First-principles data

* CoIrTa (space group P6₃/mmc, hexagonal): r²SCAN (remark: without LO-TO splitting) highest-frequency Γ mode without LO–TO splitting 242 cm^-1
* Al₃Pd₂Sr (space group P6/mmm, hexagonal): GGA-PBEsol (remark: without LO-TO splitting) highest-frequency Γ mode without LO–TO splitting 385 cm^-1
* MgIn2GeN4 (space group I-42m): r²SCAN (remark: without LO-TO splitting) highest-frequency Γ mode without LO–TO splitting 694 cm^-1
* potassium thiotellurite (space group Cc, monoclinic): PET-OMAD-S (machine-learned potential) (remark: without LO-TO splitting) highest-frequency Γ mode without LO–TO splitting 344 cm^-1; vs experimental value: K2TeS3 (P21/c): highest zone-centre phonon 371 cm⁻¹ (far-infrared spectroscopy)
* Ti₂Hf₂P (space group P3̄m1, trigonal): HSEsol (remark: without LO-TO splitting) highest-frequency Γ mode without LO–TO splitting 405 cm^-1
* SnAuCu (space group F4̄3m, cubic): PET-OMAD-S (machine-learned potential) (remark: without LO-TO splitting) highest-frequency Γ mode without LO–TO splitting 188 cm^-1
* WZn₂MgO₆ (space group R3, rhombohedral): r²SCAN (remark: without LO-TO splitting) highest-frequency Γ mode without LO–TO splitting 828 cm^-1
* ZnPd₆Hf (space group P4/mmm, tetragonal): HSE (remark: without LO-TO splitting) highest-frequency Γ mode without LO–TO splitting 203 cm^-1